HfRuFe4 (space group F-43m); TPSS; magnetic moment: 1.7 μB per atom
NaTlFe2Te4 (sodium thallium iron telluride) (space group C2, monoclinic); HSE06; magnetic moment: 0.0 μB per atom
Ni3Pd (space group I4/mmm), on the lattice of Pt3Pd; r2SCAN; magnetic moment: 0.8 μB per atom; vs experiment: unstrained Ni0.75Pd0.25 (alloy, Fm-3m): saturation moment per atom 0.59 μB
Co4Al3Ge (cobalt aluminum germanide) (space group P4/mmm, tetragonal); HSE06; magnetic moment: 0.3 μB per atom